First-principles data

the SrCr4N4 (121) surface (space group I4/m) was studied in DFT-r2SCAN, where its surface energy equals 1.40 J/m^2.
Within DFT-r2SCAN, ZnAlGeN3 (space group Cc) is found to have a mass density of 5.18 g/cc, a signed distance to the hull of all other phases (positive above) of 5 meV per atom and an atomization energy per atom of 4.65 eV/atom.
Within HSEsol, Ag3VO4 (space group Pnma) is found to have an E_f of -1.13 eV/atom.
Within DFT-r2SCAN, the ZnGa2S4 (013) surface (space group Imma) (remark: perhaps lowered by a distortion) is found to have a surface energy of 0.10 J/m^2.
Within r2SCAN+rVV10, Cu2SeO6 (space group P-1) is found to have a maximum atomic magnetic moment μ_max of 0.65 μB and a saturation magnetization of 0.00 T.
Sc2SnO5 (space group P-1) was studied in r2SCAN+rVV10, where its E_f equals -3.12 eV/atom.
Within DFT-r2SCAN, the Mn3Co (101) surface (space group P4/mmm) is found to have a surface energy of 2.17 J/m^2.
NbIn5Al (space group P2/m) was studied in DFT-r2SCAN, where its E_f equals -0.08 eV/atom.
Y2ZnRuO6 (space group P2_12_12_1) was studied in DFT-r2SCAN, where its average volume per atom equals 12.4 Å³ per atom.
CrB2 (space group P63/mmc) was studied in DFT-r2SCAN, where its E_f equals -0.34 eV/atom. In the lab, CrB2 (hexagonal, P6/mmm) shows a formation enthalpy of -0.434 eV/atom.
the Nd3Tb3CrBiTe (10-10) surface (space group P-6) was studied in DFT-PBEsol, where its surface energy equals 0.88 J/m^2.
Lu2ScCr6N9 (space group R-3) was studied in DFT-HSE06, where its E_f equals -1.12 eV/atom.
Within DFT-HSE06, Ca2Mg2OF6 (space group Fd-3m) is found to have a calculated minimum vertical gap between the valence and conduction bands of 5.76 eV.
Within PBEsol+DMFT at 600 K, Sr4Tc5O15 (space group P4/m) (double counting: following, bands: pbesol, kelvin: 600) is found to have a magnetic-ion character at the poorer band edge in DMFT, set to 0 if gapless or if a wide band determines the gap of 0.00 %.
HfV6Rh (space group P4/nmm) was studied in DFT-r2SCAN, where its E_f equals -0.20 eV/atom.
Ti2GeSi (space group P2_1/m) was studied in DFT-r2SCAN, where its compression modulus equals 145 GPa.
Within DFT-r2SCAN, Na2RuSbO6 (space group R-3) is found to have a modulus of elasticity in shear of 40 GPa and an E-modulus of 105 GPa.
Within a photovoltaic cell's simulation (drift-diffusion, with HSE06's gap and AMSET on r2SCAN's bands), Cu3Ga5P2Se6 (space group I-43m) (light: 638, lifetime: 1, gap: HSE06, bands: semilocal) is found to have a η_PV (638 nm laser illumination) of 40.3 %, an open-circuit voltage under 638 nm laser illumination of 1.00 V, a short-circuit current per unit incident power under 638 nm laser illumination of 489 mA/W and a FF (laser, λ = 638 nm) of 83 %.
Within DFT-r2SCAN, Sc3Ti12MnC16 (space group Im-3m) is found to have a compression modulus of 239 GPa.
Mg3O2S (space group C2/m) was studied in r2SCAN+rVV10, where its calculated minimum vertical gap between the valence and conduction bands equals 3.59 eV.
Within PBEsol+DMFT at 600 K, paramagnetic, Na2MgMoO4 (space group Pmn21) (double counting: following, bands: pbesol, kelvin: 600) is found to have a calculated energy gap of the paramagnetic state from dynamical mean-field theory of 1.4 eV, a max. long-lived local moment m_z (DMFT, PM phase) of 1.81 μB and a highest DMFT-calculated instantaneous local moment along the quantization axis of 2.16 μB.
Within DFT-r2SCAN, NdTi5Sb (space group P21/m) is found to have an average volume per atom of 21.6 Å³ per atom.
the A15 Nb3Ga (221) surface was studied in DFT-r2SCAN, where its surface energy equals 2.12 J/m^2.
Cs5GeO3(NH)(NH2) (space group P1) (gap: HSE06, wavelength: 589, thickness: 500) was studied in r2SCAN with independent particles and HSE06's gap, where absorption reaches 1 per μm (remark: by direct transitions alone, 0.75 eV above the indirect gap), where its absorption onset (α = 1 μm⁻¹) equals 4.09 eV.
α-Mg3Bi2 (space group P-3m1) was studied in r2SCAN+rVV10, where its calculated minimum vertical gap between the valence and conduction bands equals 0.45 eV.
Cr2P (space group Pnma) was studied in DFT-r2SCAN, where its average volume per atom equals 12.8 Å³ per atom. As measured, Cr2P (Imm2) has a volume of 12.10 Å³/atom (diffraction).
LiMn2Si4B24 (space group P1) was studied in DFT-r2SCAN, where its average volume per atom equals 9.1 Å³ per atom.
Within r2SCAN+U, CdMn2UO6 (space group R3) is found to have a magnetic moment of 0.00 μ_B/atom.
Within r2SCANh, Li2HgS2 (space group I4/mmm) (remark: the crystal is unstable) is found to have a ΔE_hydrolysis (to H2S) of -0.08 eV per H₂O.
Zn2ZrS4 (space group P-31m) was studied in r2SCAN+rVV10, where its magnetic moment equals 0.00 μ_B/atom.
Within DFT-r2SCAN, TiBN2 (space group C2/c) (remark: the magnetic order is undecided) is found to have a magnetic moment of 0.23 μ_B/atom.
Within r2SCAN+rVV10, Mg2(SO4)S (space group Pna2_1) is found to have a mass density of 2.35 g/cc, a signed distance to the hull of all other phases (positive above) of 135 meV per atom and an atomization energy per atom of 4.61 eV/atom.